{"compound": "monoclinic C10H10F6IN2P", "space_group": "C2/m", "system": "biaxially strained by -0.5% in the (100) plane", "method": "r²SCAN+D3(BJ)", "remark": "doubtful", "average electron effective mass [m₀]": 2.42}
{"compound": "cubic Ca6Al2O", "space_group": "Fm-3m", "system": "keeping the Ca6In2O lattice", "method": "HSE06", "calculated energy band gap [eV]": 0.00}
{"compound": "NaNbO3", "space_group": "P4mm", "method": "rSCAN", "mean atomic volume [Å^3/atom]": 12.8, "expt.": "NaNbO3 (Pbcm): volume 11.89 Å³/atom (diffraction)"}
{"compound": "tetragonal AgIn3As2S2", "space_group": "P-4m2", "method": "r2SCAN", "bulk modulus K [GPa]": 58}
{"compound": "monoclinic ZrAl6", "space_group": "C2/m", "system": "keeping the TiAl6 lattice", "method": "HSE06", "density of states within about 0.2 eV of the Fermi energy [states/eV per atom]": 0.457}
{"compound": "Hf2Pd3Si4", "space_group": "P-3m1", "method": "r2SCAN", "density [g/cm³]": 8.137, "average nearest-neighbour interatomic distance [Å]": 2.503, "lattice parameter a [Å]": 4.232, "lattice parameter c [Å]": 10.38, "Pd-site bond distance averaged over the first neighbor shell [Å]": 2.551}
{"compound": "TaRu2P2", "space_group": "P-3m1", "method": "PBEsol", "lowest ω_opt(Γ) (< 0 if imaginary) [cm-1]": 122.6}
{"compound": "monoclinic ordered Sn0.2Ge0.8Se", "space_group": "C2/m", "method": "rVV10", "remark": "doubtful: it includes the strain energy of another functional's geometry", "ΔEf [eV/atom]": -0.29}
{"compound": "trigonal ordered HgPbS0.5Se1.5", "space_group": "P3m1", "method": "MACE-MPA-0 (machine-learned potential)", "remark": "without LO-TO splitting", "highest optical phonon frequency at Γ [cm-1]": 226}
{"compound": "CoNi7B4", "space_group": "Amm2", "system": "-1% uniaxial strain along [001]", "method": "PBEsol", "net spin moment [Bohr magnetons per atom]": 0.05}
{"compound": "monoclinic InGa5Te3Se3", "space_group": "Cm", "system": "at 1 gigapascals", "method": "r²SCAN+D3(BJ)", "longest Te bond length in the first coordination shell [Å]": 2.806, "volume strain εV [%]": -4.387}
{"compound": "tetragonal SrY3Mg4", "space_group": "P4/mmm", "method": "PBEsol+SOC", "density of states within about 0.2 eV of the Fermi energy [states/eV per atom]": 1.219}
{"compound": "orthorhombic Pt2NiCu9", "space_group": "Cmmm", "system": "+4.5% biaxial strain parallel to (001), zero out-of-plane strain", "method": "r2SCAN", "density of states within about 0.4 eV of the Fermi energy [states/eV per atom]": 0.599, "ΔE vs. the undeformed cell [meV atom⁻¹]": 51.72, "average in-plane stress (tensile positive) [GPa]": 13.57}
{"compound": "BaSrPt2Si2", "space_group": "P-6m2", "method": "PBEsol", "ΔEf [eV/atom]": -0.84}
{"compound": "tetragonal ScRhSnAl4", "space_group": "P4/mmm", "method": "SOGGA", "density of states within about 0.2 eV of the Fermi energy [states/eV per atom]": 0.341}
{"compound": "CsAgC2", "space_group": "P42/mmc", "method": "TM", "mean atomic volume [Å^3/atom]": 28.7}
{"compound": "C18H4Cl4As4S4", "space_group": "P-1", "system": "at 1 GPa", "method": "r²SCAN+D3(BJ)", "lattice parameter a [Å]": 6.920, "b lattice parameter [Å]": 8.281, "lattice parameter c [Å]": 9.863, "density [g/cm³]": 2.595, "average nearest-neighbour interatomic distance [Å]": 1.453, "minimum first-shell coordination distance d_min of H [Å]": 1.081}
{"compound": "hexagonal GeC", "space_group": "P63/mmc", "system": "[0001] axis strained by -3.6%, remaining dimensions unchanged", "method": "GFN1-xTB (tight binding)", "remark": "doubtful: it relaxed to a cell whose proportions differ from the given one's by over 8%; without LO-TO splitting", "highest optical phonon frequency at Γ [cm-1]": 809}
{"compound": "orthorhombic C6H13ClN2", "space_group": "Cmc21", "system": "at 1 gigapascals", "method": "r²SCAN+D3(BJ)", "mean atomic volume [Å^3/atom]": 7.5, "expt.": "C6H13ClN2 (Cmc21) at ambient pressure: volume 8.37 Å³/atom (120 K, diffraction)"}
{"compound": "C10H18Br2N4S2Sn", "space_group": "P-1", "method": "rVV10", "remark": "doubtful: the cell isn't fully relaxed; without LO-TO splitting", "highest optical phonon frequency at Γ [cm-1]": 3320}
{"compound": "orthorhombic La2CuO4", "system": "biaxially strained by +1% in the (001) plane", "method": "PBEsol", "density of states within about 0.4 eV of the Fermi energy [states/eV per atom]": 0.153, "ΔE vs. the undeformed cell [meV atom⁻¹]": 1.592, "average in-plane stress (tensile positive) [GPa]": 2.054}
{"compound": "orthorhombic TiVO4", "space_group": "Pmc21", "method": "PBEsol+DMFT", "calculated energy band gap [eV]": 0.00}
{"compound": "tetragonal MgAu2SiS4", "space_group": "I-42m", "method": "DD-r²SCANH", "calculated energy band gap [eV]": 1.65}
{"compound": "monoclinic ordered Bi2S1.5Te1.5", "space_group": "Cm", "system": "biaxially strained by +3% in the (0001) plane", "method": "PET-OMat-S+D3(BJ) (machine-learned potential)", "ΔE vs. the undeformed cell [meV atom⁻¹]": 10.81, "average in-plane stress (tensile positive) [GPa]": 1.916}